First-principles data

Calculations on NbPt3 (Pm-3m) with LDA yield a mean atomic volume of 15 Å³/atom. Experiment gives NbPt3 (P21/m) a volume of 15.35 Å³/atom (diffraction).

Calculations on tetragonal Cu4 Mo1 (I4/mmm, #139) with HSE06 yield an average DOS within approximately ±0.2 eV of the Fermi level of 0.333 states/eV per atom.

With r2SCAN+D3(BJ), we obtain for monoclinic ordered In0.5Ga0.5I3 (C2, #5) (with the lattice vectors of InGaAt6) a theoretical band gap E_g of 1.7 eV.

With WC, we obtain for tetragonal As1 Ba1 Bi1 Mn2 (I4mm, #107) (remark: not the ground state) a theoretical band gap E_g of 0.0 eV.

With optPBE-vdW, we obtain for TiMo2Si2C5 (R3m) a mean atomic volume of 12 Å³/atom.

Calculations on Mg6S2Te3Se (P1) with GGA-PBEsol yield a bulk modulus B of 44 GPa.

With EAM (force field), we obtain for MgTiFe4 (F-43m) a mean atomic volume of 14 Å³/atom.

Calculations on orthorhombic C3 Ge1 Si4 (Pmm2, #25) (pressure: 6 GPa) with GGA-PBEsol yield a lowest ω_opt(Γ) (< 0 if imaginary) of 136.5 1/cm.

With MACE-MPA-0 (machine-learned potential), we obtain for monoclinic As1 Bi1 P1 Sb1 Sc4 (P2/m, #10) a lowest ω_opt(Γ) (< 0 if imaginary) of 65.68 1/cm.

With PET-OMat-S (machine-learned potential), we obtain for tetragonal As2 Cd1 (I4122, #98) a mean atomic volume of 27 Å³/atom.

Calculations on orthorhombic Al2 Ga1 P2 Sb1 (Imm2, #44) with PET-OMat-S (machine-learned potential) yield a mean atomic volume of 24 Å³/atom.

With LAK, we obtain for monoclinic Al1 As2 In3 P1 Sb1 (Cm, #8) a m_e* of 0.09 m₀.

Calculations on hexagonal Cu3 Pd1 (P63/mmc, #194) with r²SCAN yield a theoretical band gap E_g of 0.0 eV. As measured, Cu3 Pd1 (Fm-3m) has a band gap of 0 eV (a metal, no gap).

Calculations on Sc2PdCu (P4/mmm) with vdW-DF-cx yield a heat of formation of -0.6 eV per atom.

With GGA-PBEsol, we obtain for BaIrSiO6 (P312) (-2% uniaxial strain along [11-20]) (remark: doubtful) a mean atomic volume of 14 Å³/atom.

With LDA, we obtain for tetragonal Ir2 Ni1 W1 (I4/mmm, #139) an average DOS within approximately ±0.2 eV of the Fermi level of 0.870 states/eV per atom and an avg. Fermi velocity v_F of 3.651 10⁵ m/s.

With PET-OMat-S (machine-learned potential), we obtain for wurtzite ZnTe (+3.38% shear, axes [1-100] and [11-20]) an isotropic average of the lattice thermal conductivity tensor at 300 K of 12.18 W/m·K, a κ_L perpendicular to c at 300 K of 12.15 W/m·K, a lattice thermal conductivity in the c direction at 300 K of 12.22 W/m·K and a directionally averaged lattice thermal conductivity at 300 K without isotope scattering of 12.54 W/m·K. Experiment gives unstrained ZnTe (F-43m) a thermal conductivity of 0.18 W/(cm K) (300 K, lattice part) and a thermal conductivity of 18 W/(m K) (300 K).

Calculations on monoclinic Ge2 H6 K1 Na1 (Pm, #6) with PET-MAD-S 1.6 (machine-learned potential) (remark: doubtful: it relaxed to a cell whose proportions differ from the given one's by over 8%) yield a G_Hill of 4.40 GPa, a VRH-averaged elastic modulus E of 11.06 GPa, a max. Γ phonon freq. (computed cell) of 1852 1/cm, a mixing enthalpy with respect to P21/m KGeH3 and P21/m NaGeH3 of 16.03 meV atom⁻¹, a Hill-averaged Poisson ratio of 0.256 and an isotropic aggregate V_P of 2.508 km s⁻¹.

Calculations on glaserite-type K3LuV2O8 with r²SCAN yield a mean atomic volume of 16 Å³/atom. Experimentally, K3LuV2O8 (P-3m1) has a volume of 16.07 Å³/atom (293 K, diffraction).

With LDA, we obtain for rhombohedral Cr3 N2 (R-3m, #166) a heat of formation of -0.9 eV per atom.

With HLE17, we obtain for tetragonal Al1 Cd1 In1 Te4 (I-4, #82) a m_e* of 0.20 m₀.

With r²SCAN, we obtain for orthorhombic Cd1 Cs2 S2 (Ibam, #72) (+1.6% (010) biaxial strain, out-of-plane dimension fixed) a lowest ω_opt(Γ) (< 0 if imaginary) of 37.75 1/cm, an average electronic part of the relative permittivity of 3.710 and a directionally averaged long-wavelength refractive index of 1.926.

Calculations on monoclinic I2 O6 Rb1 Tl1 (Pm, #6) with SevenNet-l3i5 (machine-learned potential) yield a heat of formation of -0.8 eV per atom.

With LDA, we obtain for InGa2AlAs4 (Amm2) (-1% uniaxial strain along [100]) an E_strained − E_unstrained of 0.832 meV atom⁻¹ and a uniaxial tensile stress (negative in compression) of -1.059 GPa.

Calculations on monoclinic Sb2 Sn1 Zn1 (Cm, #8) with GGA-PBEsol (remark: doubtful: it relaxed to a cell whose proportions differ from the given one's by over 8%) yield a mean atomic volume of 31 Å³/atom.

Calculations on tetragonal Co1 P1 (I41md, #109) with PBEsol+DMFT yield a largest screened d-shell local moment in the paramagnetic phase of 0.146 Bohr magnetons, a largest instantaneous d-electron local moment of 1.353 Bohr magnetons and a quasiparticle mass enhancement 1/Z of 1.281.

With GGA-PBEsol, we obtain for orthorhombic As1 Ga3 In1 N1 P2 (Pmm2, #25) (+3% (001) biaxial strain) (remark: doubtful: the gap is so narrow that the bands may be crossed or inverted) a theoretical smallest valence-to-conduction band gap at the same k-point of 0.059 eV.

With GGA-PBEsol, we obtain for open-framework Si (Si24) (uniaxial strain ε = -1.6% along [010]) an E_strained − E_unstrained of 3.112 meV atom⁻¹ and a uniaxial tensile stress (negative in compression) of -2.849 GPa.

Calculations on cubic Au1 Ga1 Li1 Y1 (F-43m, #216) with r²SCAN yield a lowest ω_opt(Γ) (< 0 if imaginary) of 80.41 1/cm.

With SOGGA, we obtain for tetragonal Ag1 Ga2 Zr1 (P4/mmm, #123) a theoretical band gap E_g of 0.0 eV.

With MEAM (force field), we obtain for monoclinic Al3 Ni1 (C2/m, #12) (remark: doubtful: it relaxed to a cell whose proportions differ from the given one's by over 8%) a lowest ω_opt(Γ) (< 0 if imaginary) of 157.1 1/cm.

With LDA, we obtain for cubic In1 O1 Ti3 (Pm-3m, #221) an average DOS within approximately ±0.4 eV of the Fermi level of 1.305 states/eV per atom and a largest on-site spin moment of 0.000 Bohr magnetons.